DFT results

HSE06 gives dolomite-type barium titanium borate in R-3 a calculated minimum direct band gap of 4.37 eV, a ρ_calc of 4.16 g/cm3 and a decomposition energy (negative if stable) of -8 meV per atom.
r²SCAN predicts that Heusler Ru2VGa has a bulk modulus B0 of 261 GPa.
HSE06 predicts that scheelite-type europium orthoniobate has a calculated band gap of 3.4 eV. Experiment gives EuNbO4 (monoclinic fergusonite, C2/c) a band gap of 4.73 eV (powder, UV-vis diffuse reflectance).
HSE06 predicts that tin(IV) bromide in P21/c has a calculated band gap of 3.6 eV.
r2SCAN+U gives FeTi2VO7 in P-1 a ρ_calc of 4.54 g/cm3 and a decomposition energy (negative if stable) of 26 meV per atom.
r²SCAN predicts that B2O3 in R3 has a ΔEf of -2.5 eV/atom. When B2O3 (phase not stated) is measured, the formation enthalpy is -2.6365 eV/atom (single crystal, 298.15 K, fluorine combustion calorimetry).
HSE06 gives vanadyl molybdate in P4/nmm a magnetic moment per atom of 0.0 μB/atom.
r²SCAN predicts that dicobalt boride in P6222 has a bulk modulus B0 of 283 GPa.
r2SCAN+rVV10 gives Au3Tl2Te2 in Pmmn a ρ_calc of 10.81 g/cm3, a cohesive energy (E_coh) of 3.17 eV/atom and a density of states at the Fermi level of 0.236 per eV per atom.
a test of r2SCAN+U's magnetic order (no splitting calculated) predicts that Fe2GeO4 in Fd-3m has an average altermagnetic splitting ⟨ΔE⟩ from HSE06 of 0.000 eV.
HSE06 predicts that CaNb2O4 in Pnnm has a calculated band gap of 2.0 eV.
r2SCANh gives Y2H4Te in P-3m1 a ΔEf of -0.8 eV/atom.